DFT results

formula  space group  case  experimental value  theory  remark  result
tetragonal Sr2TiSnO6  P4/mmm  at 6 GPa  -  rigid-ion Morse (force field)  -  minimum optical phonon frequency ω_min at the Γ point (imaginary modes negative) -44.88 1/cm
orthorhombic copper cobalt tin selenide  Fmm2  -1.5% uniaxial strain along [001]  unstrained Cu2CoSnSe4 (I-42m): volume = 22.72 Å³/atom (diffraction)  GGA-PBEsol  -  volume per atom 22 Å^3/atom
SnO2  C2/c  -  SnO2 (rutile, P42/mnm): band gap = 3.7 eV (0 K)  GLLB-SC  -  calculated bandgap 3.4 eV
tetragonal ZrTi2N2O  I4mm  +0.5% biaxial strain in the (100) plane  -  RPBE  -  volume per atom 11 Å^3/atom
CoAg  R-3m  at 12 GPa  -  GGA-PBE  -  N(E_F) 1.045 states/eV per atom; average Fermi velocity 3.525 10⁵ m/s; spin polarization ratio near the Fermi energy -72.35 %; largest on-site spin moment 1.730 Bohr magnetons
antifluorite Rb2S  Fm-3m  -2% biaxial strain in the (001) plane  -  MACE-MPA-0 (machine-learned potential)  -  minimum optical phonon frequency ω_min at the Γ point (imaginary modes negative) 75.12 1/cm
orthorhombic Bi2Cr4O9  Pbam  -  -  PBE+U  -  enthalpy of formation -2.0 eV per atom
monoclinic SbFeO2F2  C2/c  -  -  r²SCAN  -  d_min(Sb–first shell) 2.004 angstrom; longest Sb–neighbour distance in the first coordination sphere 2.187 angstrom
InGa3Se4  P3m1  +1% biaxial strain in the (0001) plane  -  revPBE+D3(BJ)  -  calculated E_g^dir 0.447 eV
trigonal YbMg2Bi2  P-3m1  -2.4% biaxial strain in the (0001) plane  unstrained YbMg2Bi2 (P-3m1): band gap = 0.3 eV (powder, thermal gap from Arrhenius fit of intrinsic resistivity)  HSE  4f levels left out  calculated bandgap 1.1 eV
tetragonal Ba3ZrTi2O9  P4mm  -  -  PBE0  -  calculated bandgap 4.0 eV
rhombohedral Li2TiMoO6  R3  +3% biaxial strain in the (11-20) plane  -  GGA-PBE  doubtful  hole effective mass m_h* harmonically averaged over directions 2.447 m_0